Simulation summary

Eu2SnSeTe2 (Immm) by SevenNet-0 (machine-learned potential) => mean atomic volume 33.3 Å³ per atom
BaAgAl₆ (P4/mmm, tetragonal) by SOGGA => mean atomic volume 20.9 Å³ per atom
MgHg₂ZnTe₄ (R3m, rhombohedral) by MACE-MPA-0 (machine-learned potential) => mean atomic volume 34.6 Å³ per atom
C₄H₆O₄ (P2₁/c, monoclinic) by rVV10 => mean atomic volume 9.1 Å³ per atom; vs expt.: volume 9.92 Å³/atom (273 K, diffraction)
Cu₄P₆N₁₂O (I-43m, cubic) by r2SCAN => mean atomic volume 11.1 Å³ per atom
Ti₃GaN₂ (P6₃/mmc, hexagonal), at 5 gigapascals by r2SCAN => mean atomic volume 11.5 Å³ per atom
KAuCdS₂ (P2/c, monoclinic) by PET-OMat-S+D3(BJ) (machine-learned potential) => mean atomic volume 25.3 Å³ per atom
InCuSb (F-43m, cubic) by PBEsol => mean atomic volume 21.6 Å³ per atom
La₃Tl (Pm-3m, cubic) by PBEsol => mean atomic volume 30.7 Å³ per atom; vs expt.: volume 33.75 Å³/atom (diffraction)
Sb₃Se₂S₂ (C2/m, monoclinic) by PBEsol => mean atomic volume 27.5 Å³ per atom
Hg₂ZnSb₂ (P3m1, trigonal) by optB88-vdW => mean atomic volume 26.0 Å³ per atom
Mg2CdZnO4 (Pm), -0.8% uniaxial strain along [100] by PBEsol => mean atomic volume 12.8 Å³ per atom
NaBaHgSb (F-43m, cubic) by HSE06 => mean atomic volume 32.8 Å³ per atom
CsAuHgO2 (Cmme) by MACE-MPA-0 (machine-learned potential) => mean atomic volume 23.4 Å³ per atom
PdPtAu₇ (P-31m, trigonal) by EAM (force field) => mean atomic volume 16.5 Å³ per atom
Co₈Ge (I4/mmm, tetragonal) by PBEsol => mean atomic volume 10.7 Å³ per atom
ZrB₁₂ (Fm-3m, cubic), (001) in-plane biaxial strain of +1% by HSE06 => mean atomic volume 7.8 Å³ per atom; vs expt.: unstrained ZrB12 (Fm-3m): volume 7.82 Å³/atom (293 K, diffraction)
Na₂TlPTe₄ (I-42m, tetragonal) by LDA (remark: doubtful: it relaxed to a cell whose proportions differ from the given one's by over 8%) => mean atomic volume 30.9 Å³ per atom
WNi₂Si₂ (I4/mmm, tetragonal) by SevenNet-l3i5 (machine-learned potential) => mean atomic volume 12.6 Å³ per atom
CaCu₄In₂Sn (R-3m, rhombohedral) by HSEsol+SOC => mean atomic volume 19.1 Å³ per atom
normal spinel Mg2TiO4 (Fd-3m) by TPSS => mean atomic volume 10.7 Å³ per atom
SrCl₂ (P-3m1, trigonal) by PET-OMAD-S+D3(BJ) (machine-learned potential) => mean atomic volume 29.3 Å³ per atom; vs expt.: SrCl2 (Fm-3m): volume 28.23 Å³/atom (diffraction)
Ag6Cu2Zn (Fmmm) by PBEsol => mean atomic volume 15.1 Å³ per atom
Ta₇V (R-3m, rhombohedral) by SevenNet-l3i5 (machine-learned potential) => mean atomic volume 17.8 Å³ per atom